DFT results

monoclinic Ba₄SrAu in P2₁/m, point defect Ga_Au, 1 out of 4 | PET-OMat-S (machine-learned potential) | substitution energy 0.9 eV
GaBNP, point defect Ga_B[0] in a sheet, supercell size: 32 atoms | HSE06 | ionization energy 5.8 eV
tetragonal Cr₃B₂ in P4/mbm, point defect V_B[0], boron-rich, 30 atoms/cell | r²SCAN | formation energy 1.8 eV
Ba5Ca, (10-10) film, about 13 Å thick ({11-20} on the underlying hexagonal axes), with Sr for the outermost Ba | HSE06 | work function 2.5 eV
orthorhombic YRhGa in Pnma, point defect Zn_Ga, 1 out of 8 | HSE06 | density of states within about 0.4 eV of the Fermi level 0.425 states/eV per atom
orthorhombic In₄AlP₄Sb in Imm2, point defect Alᵢ[0], supercell size: 30 atoms | r²SCAN | largest shift of a host atom 0.392 Å
La2ScAlO6 in P21/c, Hg substituting for Al, 1 in 4 | PBEsol (remark: doubtful: the moment doesn't fit the electron count, so bands are partly filled on this k-mesh) | net spin moment of the cell 0.778 μB | largest spin moment on one atom 0.200 μB
tetragonal Pd₄Pt₅ in I4/mmm | HSE06 | formation energy 0.0 eV/atom
4H-tin disulfide, point defect Mo_Sn, 1 out of 8 | LDA | computed gap between filled and empty levels 0.000 eV
orthorhombic SrSiO₃ (strontium metasilicate) in Pna2₁, (010) facet, 5.6 Å thick layer | optB86b-vdW | electron affinity 2.0 eV
orthorhombic LaPtSi₂ in Cmcm | BEEF-vdW | density of states within about 0.4 eV of the Fermi level 0.379 states/eV per atom
orthorhombic BaCu₃O₄ in Cmmm, point defect Li_Cu (site 2 of 2), 1 out of 12 | r2SCAN+D4 (remark: doubtful: the moment doesn't fit the electron count, so bands are partly filled on this k-mesh) | net spin moment of the cell 2.735 μB | largest spin moment on one atom 0.556 μB
monoclinic La₆BiSe₅(010) surface in C2/m, 19.5 Å thick layer | LDA | work function 2.7 eV
hexagonal SrRh₆Sb₃As in P6̄m2, point defect Ni_Rh (11-fold site), 1 out of 18 | r²SCAN | lattice constant a 7.511 Å | lattice constant c 3.979 Å | mean distance from the doped site to its 11 nearest neighbours 2.836 Å | change in volume per atom -0.363 %
Hf3Nb3TiC7 in Cm, neutral Nb vacancy (site 2 of 3), 42-atom cell | PBEsol | density of states within about 0.4 eV of the Fermi level 0.255 states/eV per atom
RuCo2AlC in P4/mmm | PET-OMat-S (machine-learned potential) | bulk modulus 224 GPa
tetragonal BaRhIrSn₂(100) surface in I4̄m2, 6.7 Å thick layer | r²SCAN | surface energy 1.1 J/m2
monoclinic CuAgNb₂O₆ in P2₁ | PBEsol+U | computed band gap 1.0 eV
monoclinic RhSnTe in P2₁/c | r²SCAN | volume 23 Å³/atom
orthorhombic In₄N₂PSb in Amm2, point defect Te_Sb, 1 out of 4 | r2SCAN-L | density of states within about 0.4 eV of the Fermi level 0.160 states/eV per atom
ScBiSe in P4/nmm | r²SCAN | density of states within about 0.2 eV of the Fermi level 0.474 states/eV per atom
CsRbCaCl4, (100) film, about 8 Å thick, with Cd for the outermost Ca | HSEsol | electron affinity 2.3 eV
ScCoC₂, (100)-cut slab, thickness ≈ 12 Å, Ir substituted for the outermost Co | rev-vdW-DF2 | density of states within about 0.2 eV of the Fermi level 0.297 states/eV per atom
monoclinic BaSr₃Zr₄O₁₂ in Pm, point defect V_O[0] (site 3 of 8), 40-site supercell, all Δμ = 0 relative to the elemental phases | r2SCAN+rVV10 | formation energy 7.1 eV
orthorhombic BeCd₄Te₅(100) surface in Imm2, 8.9 Å thick layer | r2SCAN+D3(BJ)+SOC (remark: doubtful: it includes the strain energy of another functional's geometry) | surface energy 0.4 J/m2
ScPtCuSn in F-43m | PBEsol (remark: doubtful) | refractive index at 589 nm 2.406
tetragonal Ti₂Ni₂AlBi(110) surface in I4̄2d, 10.3 Å thick layer | HISS+SOC (remark: doubtful: it includes the strain energy of another functional's geometry) | surface energy 1.9 J/m2
orthorhombic Ga₃Al₂P₄Sb(010) surface in Imm2, 5.9 Å thick layer | HISS (remark: doubtful: it includes the strain energy of another functional's geometry) | surface energy 1.0 J/m2
orthorhombic Ca₂AuN in Cmcm | PBEsol | volume 19 Å³/atom; vs expt.: volume = 19.89 Å³/atom (diffraction)
AgZn2GaTe4 in Pm | PBEsol | elastic Debye temperature 188.3 K
cubic CrIr₃ in Pm3̄m, point defect Nb_Ir, 16.7% Nb doping | PBEsol+SOC | density of states within about 0.4 eV of the Fermi level 0.873 states/eV per atom | net spin moment of the cell 1.917 μB | largest spin moment on one atom 1.272 μB | largest orbital moment on one atom, in size 0.039 μB
tetragonal V₂FeNiSn₂ in I4̄2d, point defect v_Sn[0], 24-site supercell, all Δμ = 0 relative to the elemental phases | PET-OMat-S (machine-learned potential) | formation energy 3.8 eV